Simulation summary

Formula & Space group & System & Theory & Remark & Result & experimental value \\
\hline
CMgSSn & #160 & - & r²SCAN & doubtful: it includes the strain energy of another functional's geometry & enthalpy of formation 0.3 eV/atom & - \\
MoN2Nb & #187 & (11-20) surface plane, t_film = 4.3 Å & PBEsol & - & work function 3.9 eV & - \\
CoNiSi4 & R-3m & neutral Si-on-Ni antisite, 24-atom cell, from the pure elements & WC & doubtful: it includes the strain energy of another functional's geometry & formation enthalpy 3.2 eV & - \\
LaFeO3 (lanthanum iron oxide) & #167 & - & WC & - & near-Fermi-level density of states (DOS, window half-width ≈ 0.4 eV) 0.534 states/eV per atom; degree of spin polarisation around E_F -61.19 %; max. atomic spin moment m_s 2.524 Bohr magnetons & LaFeO3 (orthorhombic perovskite, Pnma): ordered moment = 4.6 μB (for Fe) \\
ordered Hg0.6Zn0.4Se0.2Te0.8 & #8 & (010) surface plane, t_film = 9.0 Å & r²SCAN & - & theoretical energy gap 1.2 eV & - \\
BiSbTe3 & #11 & 2D sheet, 2-layer-thick film & RPBE+D3 & - & theoretical minimum direct band gap 0.543 eV & - \\
BiSbSeTe2 & P2/m & - & r2SCAN+D3(BJ) & - & frequency of the lowest Γ-point optical mode (negative values denote imaginary frequencies) 40.66 1/cm & - \\
Hg3STe2 & #156 & neutral missing tellurium atom (v(Te)) (site 1 of 2), 24-atom supercell, referenced to the pure elements & MACE-MPA-0 (machine-learned potential) & - & formation enthalpy 1.4 eV & - \\
AuI4Tl & #14 & 2D sheet, 1 layer thick & GLLB-SC & - & theoretical minimum direct band gap 1.346 eV & - \\
AgCuSn & #139 & (100) surface plane, t_film = 8.2 Å & r²SCAN & - & near-Fermi-level density of states (DOS, window half-width ≈ 0.2 eV) 0.344 states/eV per atom & - \\
InSn3 & #221 & neutral missing indium atom (v(In)), 32-atom simulation cell & PBE & doubtful & near-Fermi-level density of states (DOS, window half-width ≈ 0.4 eV) 0.571 states/eV per atom & - \\
MgSb2 & #11 & (010) surface plane, t_film = 8.1 Å & PBEsol & - & EA 4.3 eV & - \\
rutile TiO2 & P42/mnm & - & PBE & - & mean clamped-ion dielectric constant 7.928; orientationally averaged refractive index in the long-wavelength limit 2.816 & electronic permittivity = 7.37 (rutile, weighted mean over directions), refractive index = 2.6 (rutile, single crystal, at 1000 nm) \\
Ga2AlAs3 & Imm2 & Ge substituting for Ga, 1 in 10 & PBEsol & - & energy of substitution 1.3 eV & - \\
YSc2Al2N5 & R3m & - & LDA & - & theoretical largest E_g near the Fermi energy 0.269 eV; theoretical highest occupied to lowest unoccupied eigenvalue gap 0.269 eV & - \\
ordered Ga0.5Al0.5Sb & #156 & (11-20) surface plane, t_film = 6.5 Å & PBE & - & theoretical minimum direct band gap 0.872 eV & - \\
In5GaTe3Se3 & Cm & sheet, 2 layers & r2SCAN+D3(BJ) & - & energy of cleavage 0.2 J m⁻² & - \\
C54 TiGe2 & Fddd & (100) surface, 4.9 Å film & r²SCAN & - & surface energy per unit area 0.9 J m⁻² & - \\
Ca4Cl5F3 & #215 & - & PET-MAD-S 1.6 (machine-learned potential) & - & largest normal-mode wavenumber at the simulation cell's Brillouin-zone center 291.8 1/cm & - \\
ordered Mg0.8Zn0.2O & #87 & - & PBEsol & - & bulk elastic modulus 166 GPa & - \\
TiCo & Pm-3m & W substituting for Ti, 1 in 16 & PBEsol & - & degree of spin polarisation around E_F 9.23 % & - \\
Ge4PdPt3Ti4 & #215 & neutral missing platinum atom (v(Pt)), 24-atom supercell, referenced to the pure elements & r²SCAN & - & formation enthalpy 3.4 eV & - \\
NbW2MoSe8 & Pmm2 & - & PBEsol & - & near-Fermi-level density of states (DOS, window half-width ≈ 0.4 eV) 0.263 states/eV per atom & - \\
PtSe4Ta & #15 & - & r²SCAN & - & theoretical energy gap 0.0 eV & - \\